* Ti4InO3 [P63/mmc, no. 194], lattice fixed to that of Ti4InN3: MACE-MPA-0 (machine-learned potential) isotropic shear modulus μ (Hill approximation) 58.72 GPa, aggregate Young's modulus Y (VRH) 156.2 GPa, second-order elastic constant C11 196.8 GPa, second-order elastic constant C12 102.7 GPa, second-order elastic constant C13 132.1 GPa, second-order elastic constant C33 299.3 GPa
* CrCu3Al2 [Cmmm]: SevenNet-0 (machine-learned potential) isotropic shear modulus μ (Hill approximation) 37.30 GPa, aggregate Young's modulus Y (VRH) 102.2 GPa, νH 0.370, polycrystalline P-wave velocity 5.395 km/s, transverse sound velocity vt of the polycrystalline aggregate 2.447 km/s, elastic-constant Debye temperature TD 347.8 K
* ZrRuOsAl [F-43m, no. 216], lattice fixed to that of ZrRuFeAl: MACE-MPA-0 (machine-learned potential) isotropic shear modulus μ (Hill approximation) 120.0 GPa, aggregate Young's modulus Y (VRH) 313.1 GPa, second-order elastic constant C11 446.1 GPa, second-order elastic constant C12 178.7 GPa, second-order elastic constant C44 111.6 GPa, νH 0.305
* TaMo6 [R-3m, no. 166]: EAM (force field) isotropic shear modulus μ (Hill approximation) 115.7 GPa, aggregate Young's modulus Y (VRH) 301.9 GPa, ΔE (vs. I4/mmm phase) -20.61 meV atom⁻¹, νH 0.305, polycrystalline P-wave velocity 6.044 km/s, transverse sound velocity vt of the polycrystalline aggregate 3.200 km/s
* SrPt4Sb6 [C2/c, no. 15]: MACE-MPA-0 (machine-learned potential) isotropic shear modulus μ (Hill approximation) 30.39 GPa, aggregate Young's modulus Y (VRH) 81.31 GPa, νH 0.338, polycrystalline P-wave velocity 3.590 km/s, transverse sound velocity vt of the polycrystalline aggregate 1.776 km/s, elastic-constant Debye temperature TD 202.9 K
* LiNbIrAl [P-42m]: PET-OMat-S (machine-learned potential) isotropic shear modulus μ (Hill approximation) 79.07 GPa, aggregate Young's modulus Y (VRH) 202.8 GPa, highest Gamma-point phonon wavenumber of the calculated cell 470.2 cm⁻¹, E − E(F-43m ordering) 133.4 meV atom⁻¹, νH 0.282, polycrystalline P-wave velocity 5.426 km/s
* TaNbCo3Cu [R3m, no. 160]: MACE-MPA-0 (machine-learned potential) isotropic shear modulus μ (Hill approximation) 77.90 GPa, aggregate Young's modulus Y (VRH) 209.9 GPa, second-order elastic constant C11 361.0 GPa, second-order elastic constant C12 185.1 GPa, second-order elastic constant C13 160.0 GPa, second-order elastic constant C33 335.8 GPa
* HgSe [R3m, no. 160], lattice fixed to that of CdSe: PET-MAD-S 1.6 (machine-learned potential) isotropic shear modulus μ (Hill approximation) 11.23 GPa, aggregate Young's modulus Y (VRH) 31.52 GPa, second-order elastic constant C11 71.46 GPa, second-order elastic constant C12 48.91 GPa, second-order elastic constant C13 41.74 GPa, second-order elastic constant C33 79.15 GPa [measured: unstrained HgSe (F-43m): shear modulus 14.8 GPa (isotropic average of measured elastic constants)]
* tetragonal TlInTe2: LDA isotropic shear modulus μ (Hill approximation) 17.77 GPa, aggregate Young's modulus Y (VRH) 45.02 GPa, second-order elastic constant C11 48.21 GPa, second-order elastic constant C12 21.60 GPa, second-order elastic constant C13 20.95 GPa, second-order elastic constant C33 68.89 GPa
* BaZnIn [P-6m2]: PET-OMAD-S (machine-learned potential) isotropic shear modulus μ (Hill approximation) 15.24 GPa, aggregate Young's modulus Y (VRH) 39.03 GPa, ΔE (vs. C2/m phase) 39.61 meV atom⁻¹, νH 0.280, polycrystalline P-wave velocity 2.913 km/s, transverse sound velocity vt of the polycrystalline aggregate 1.609 km/s
* Pd5PbSb [P4/mmm, no. 123]: PET-MAD-S 1.6 (machine-learned potential) isotropic shear modulus μ (Hill approximation) 38.71 GPa, aggregate Young's modulus Y (VRH) 105.2 GPa, second-order elastic constant C11 164.4 GPa, second-order elastic constant C12 100.7 GPa, second-order elastic constant C13 108.4 GPa, second-order elastic constant C33 152.2 GPa
* Mg3AuAg2 [P4/mmm, no. 123]: SevenNet-0 (machine-learned potential) isotropic shear modulus μ (Hill approximation) 13.15 GPa, aggregate Young's modulus Y (VRH) 37.08 GPa, second-order elastic constant C11 73.06 GPa, second-order elastic constant C12 68.31 GPa, second-order elastic constant C13 65.26 GPa, second-order elastic constant C33 73.21 GPa
* KIn2TiCl6 [R3]: PET-OMat-S (machine-learned potential) isotropic shear modulus μ (Hill approximation) 3.04 GPa, aggregate Young's modulus Y (VRH) 8.50 GPa, second-order elastic constant C11 22.86 GPa, second-order elastic constant C12 17.46 GPa, second-order elastic constant C13 10.51 GPa, second-order elastic constant C33 13.17 GPa
* Ag2Zn3Al3 [R32, no. 155]: PET-OMat-S (machine-learned potential) isotropic shear modulus μ (Hill approximation) 30.00 GPa, aggregate Young's modulus Y (VRH) 79.69 GPa, second-order elastic constant C11 114.3 GPa, second-order elastic constant C12 57.86 GPa, second-order elastic constant C13 59.80 GPa, second-order elastic constant C33 112.9 GPa
* HfCo4Zn2Ge [P4/mmm, no. 123]: MACE-MPA-0 (machine-learned potential) isotropic shear modulus μ (Hill approximation) 67.37 GPa, aggregate Young's modulus Y (VRH) 180.4 GPa, second-order elastic constant C11 287.0 GPa, second-order elastic constant C12 97.12 GPa, second-order elastic constant C13 171.7 GPa, second-order elastic constant C33 229.4 GPa
* ZnInSbTe [R3m, no. 160]: PET-OMAD-S (machine-learned potential) isotropic shear modulus μ (Hill approximation) 22.13 GPa, aggregate Young's modulus Y (VRH) 56.75 GPa, second-order elastic constant C11 75.99 GPa, second-order elastic constant C12 28.33 GPa, second-order elastic constant C13 24.52 GPa, second-order elastic constant C33 84.11 GPa
* BaNa2GeSSe3 [P1, no. 1]: SevenNet-l3i5+D3(BJ) (machine-learned potential) isotropic shear modulus μ (Hill approximation) 14.07 GPa, aggregate Young's modulus Y (VRH) 35.69 GPa, νH 0.269, polycrystalline P-wave velocity 3.240 km/s, transverse sound velocity vt of the polycrystalline aggregate 1.822 km/s, elastic-constant Debye temperature TD 204.5 K
* In4Al3NSb6 [R3m, no. 160]: PET-OMat-S (machine-learned potential) isotropic shear modulus μ (Hill approximation) 10.32 GPa, aggregate Young's modulus Y (VRH) 28.68 GPa, second-order elastic constant C11 53.29 GPa, second-order elastic constant C12 46.06 GPa, second-order elastic constant C13 25.92 GPa, second-order elastic constant C33 86.24 GPa
* Ru11Si5 [Pm-3m, no. 221]: MACE-MPA-0 (machine-learned potential) (remark: doubtful: the cell is unstable against strain in DFT) isotropic shear modulus μ (Hill approximation) 33.54 GPa, aggregate Young's modulus Y (VRH) 96.70 GPa, second-order elastic constant C11 282.2 GPa, second-order elastic constant C12 272.6 GPa, second-order elastic constant C44 90.11 GPa, νH 0.442
* PtRu [R-3m]: SevenNet-l3i5 (machine-learned potential) isotropic shear modulus μ (Hill approximation) 69.53 GPa, aggregate Young's modulus Y (VRH) 192.8 GPa, second-order elastic constant C11 366.8 GPa, second-order elastic constant C12 234.6 GPa, second-order elastic constant C13 218.4 GPa, second-order elastic constant C33 478.7 GPa
* Nb2Ti3Cu4 [P-3m1, no. 164]: SevenNet-l3i5 (machine-learned potential) isotropic shear modulus μ (Hill approximation) 27.36 GPa, aggregate Young's modulus Y (VRH) 77.37 GPa, second-order elastic constant C11 220.7 GPa, second-order elastic constant C12 132.1 GPa, second-order elastic constant C13 101.4 GPa, second-order elastic constant C33 241.3 GPa
* FeRuPtAu5 [Pmm2, no. 25]: SevenNet-0 (machine-learned potential) (remark: doubtful: it relaxed to a cell whose proportions differ from the given one's by over 8%) isotropic shear modulus μ (Hill approximation) 24.74 GPa, aggregate Young's modulus Y (VRH) 69.93 GPa, νH 0.413, polycrystalline P-wave velocity 3.181 km/s, transverse sound velocity vt of the polycrystalline aggregate 1.222 km/s, elastic-constant Debye temperature TD 161.2 K
* Mn6SSeTe4 [P3m1, no. 156]: MACE-MPA-0 (machine-learned potential) isotropic shear modulus μ (Hill approximation) 13.36 GPa, aggregate Young's modulus Y (VRH) 35.88 GPa, second-order elastic constant C11 56.27 GPa, second-order elastic constant C12 28.81 GPa, second-order elastic constant C13 26.93 GPa, second-order elastic constant C33 65.43 GPa
* Cu6Si [P4/mmm, no. 123]: PET-OMat-S (machine-learned potential) isotropic shear modulus μ (Hill approximation) 29.49 GPa, aggregate Young's modulus Y (VRH) 82.23 GPa, second-order elastic constant C11 208.9 GPa, second-order elastic constant C12 47.13 GPa, second-order elastic constant C13 128.8 GPa, second-order elastic constant C33 151.2 GPa
* Ba2LaNbO6 [C2/m]: r2SCAN isotropic shear modulus μ (Hill approximation) 44.17 GPa, aggregate Young's modulus Y (VRH) 119.0 GPa, νH 0.347, polycrystalline P-wave velocity 5.518 km/s, transverse sound velocity vt of the polycrystalline aggregate 2.671 km/s
* Pd5Cu4 [I4/mmm, no. 139]: PET-MAD-S 1.6 (machine-learned potential) isotropic shear modulus μ (Hill approximation) 50.40 GPa, aggregate Young's modulus Y (VRH) 136.5 GPa, second-order elastic constant C11 229.1 GPa, second-order elastic constant C12 97.82 GPa, second-order elastic constant C13 141.4 GPa, second-order elastic constant C33 183.1 GPa
* Mg2Zn2S3Te [R3m, no. 160]: PET-OMat-S (machine-learned potential) isotropic shear modulus μ (Hill approximation) 21.17 GPa, aggregate Young's modulus Y (VRH) 55.86 GPa, second-order elastic constant C11 81.76 GPa, second-order elastic constant C12 34.08 GPa, second-order elastic constant C13 32.85 GPa, second-order elastic constant C33 102.6 GPa
* Ca2ZnSb2 [C2/m, no. 12]: SevenNet-l3i5 (machine-learned potential) isotropic shear modulus μ (Hill approximation) 12.33 GPa, aggregate Young's modulus Y (VRH) 33.23 GPa, νH 0.347, polycrystalline P-wave velocity 3.356 km/s, transverse sound velocity vt of the polycrystalline aggregate 1.625 km/s, elastic-constant Debye temperature TD 179.8 K
* SrMg2Cd6 [Immm, no. 71]: MACE-MPA-0 (machine-learned potential) isotropic shear modulus μ (Hill approximation) 15.28 GPa, aggregate Young's modulus Y (VRH) 39.49 GPa, νH 0.292, polycrystalline P-wave velocity 2.959 km/s, transverse sound velocity vt of the polycrystalline aggregate 1.603 km/s, elastic-constant Debye temperature TD 181.8 K
* BiSbSeTe2 [C2]: PBEsol isotropic shear modulus μ (Hill approximation) 7.00 GPa, aggregate Young's modulus Y (VRH) 19.30 GPa, νH 0.378, polycrystalline P-wave velocity 2.221 km/s, transverse sound velocity vt of the polycrystalline aggregate 0.983 km/s, elastic-constant Debye temperature TD 105.8 K
* Heusler TiFe2Ge: LDA isotropic shear modulus μ (Hill approximation) 142.7 GPa, aggregate Young's modulus Y (VRH) 360.8 GPa, second-order elastic constant C11 445.1 GPa, second-order elastic constant C12 160.3 GPa, second-order elastic constant C44 142.8 GPa, νH 0.264
* V2Ti4C3N3 [P3m1, no. 156]: PET-OMat-S (machine-learned potential) isotropic shear modulus μ (Hill approximation) 145.0 GPa, aggregate Young's modulus Y (VRH) 368.1 GPa, second-order elastic constant C11 480.7 GPa, second-order elastic constant C12 140.1 GPa, second-order elastic constant C13 117.0 GPa, second-order elastic constant C33 709.4 GPa